Calculated properties

Compound & Symmetry & System & Method & Remark & E$_{vac}$ − E$_F$ [eV] & experiment \\
\hline
PdTe$_2$ (palladium ditelluride) & - & thin film exposing the (10$\bar{1}$0) face, about 11 Å thick & PBE & - & 4.8 & - \\
AuInSn$_2$ & - & thin film exposing the (110) face, about 7 Å thick (on the ordered crystal's own axes), with Ag for the outermost In & PBE & doubtful & 4.4 & - \\
(11$\bar{2}$0) NiAs-type chromium monotelluride surface & - & 8.1 Å film & r2SCAN & - & 4.3 & - \\
CoNiAl2 & P4/mmm & (110) surface, 6.0 Å film & PBEsol & - & 4.9 & - \\
(010) Nb$_2$Se$_3$ surface & P2$_1$/m & 6.9 Å film & PBE & - & 4.8 & - \\
rhombohedral GeSe & R3m & sheet, 3 layers & HSE06 & doubtful: the step to a band edge, which was taken from another method's bands, may not hold here & 5.1 & GeSe (Pnma): work function 5.27 eV (photoemission) \\
(100) C54 titanium disilicide surface & Fddd & 4.8 Å film & r2SCAN & - & 3.9 & TiSi2 (Fddd): work function 4 eV \\
CaB$_6$ (calcium hexaboride) & Pm$\bar{3}$m & (110)-oriented surface, 11.7 Å film & PBEsol & - & 5.1 & CaB6 (Pm-3m): work function 2.86 eV (thermionic emission) \\